Calculated properties

Task: estimate the PBE result for TiAl9 (Cmmm).
Answer: volume per atom 16.2 A^3/atom

Task: estimate the r2SCAN result for ScHfTc2 (Fm-3m).
Answer: volume per atom 17.0 A^3/atom

Task: estimate the r2SCAN+rVV10 result for LiHo(CN2)2 (C2/m).
Answer: volume per atom 12.4 A^3/atom

Q: What does r2SCAN+rVV10 give for MnPTe3 (R-3)?
A: The volume per atom is 29.0 A^3/atom.

Q: What does HSE06+D3 give for BaTh2Se5 (I4/mcm)?
A: The volume per atom is 26.7 A^3/atom.

Q: What does r2SCAN give for Ce3Fe2O9 (P4/mmm)?
A: The volume per atom is 13.6 A^3/atom.

Q: What does r2SCAN give for Cs3Li2Cl5 (P-4m2)?
A: The volume per atom is 29.3 A^3/atom.

Q: What does r2SCAN give for YBe2C2 (P-3m1)?
A: The volume per atom is 10.6 A^3/atom.

Task: estimate the r2SCAN result for Ca3CoNi7Cu (R3m).
Answer: volume per atom 14.4 A^3/atom

Q: What does LAK give for RbZnP (P6_3/mmc)?
A: The volume per atom is 26.7 A^3/atom.

Task: estimate the r2SCAN result for Cr4ReB3 (I4/mcm).
Answer: volume per atom 9.8 A^3/atom

Task: estimate the r2SCAN result for rhombohedral EuOF.
Answer: volume per atom 14.0 A^3/atom

Q: What does r2SCAN+U give for Rb7Fe2F11 (I4/mmm)?
A: The volume per atom is 19.1 A^3/atom.

Task: estimate the r2SCAN+rVV10 result for NaCuO (P4/mmm).
Answer: volume per atom 13.7 A^3/atom
Experimentally, NaCuO (I4/m) has a volume of 15.31 Å³/atom (diffraction).

Q: What does r2SCAN give for NaAg(NO2)2 (C2/m)?
A: The volume per atom is 13.9 A^3/atom.
Experimentally, NaAg(NO2)2 (F222) has a volume of 14.32 Å³/atom (diffraction).

Q: What does r2SCAN+rVV10 give for KCu4Br5 (I-4)?
A: The volume per atom is 25.4 A^3/atom.